formula & space group & system & method & E$_{vac}$ − E$_{F}$ [eV] & expt. \\
\hline
CsCl-type nickel monoaluminide(110) surface & - & 12.3 Å film & optB88-vdW & 5.02 & work function 4.8 eV (single crystal, (110) face) \\
ruthenium & - & (0001) film, about 9 Å thick, with Pd for the outermost Ru & DFT (PBEsol) & 5.21 & - \\
rutile chromium dioxide(100) surface & P4$_{2}$/mnm, tetragonal & 11.0 Å film & DFT (PBEsol) & 6.00 & - \\
Hf1 Ni2 Si2(100) surface & I4/mmm, tetragonal & 5.6 Å film & revPBE & 4.27 & - \\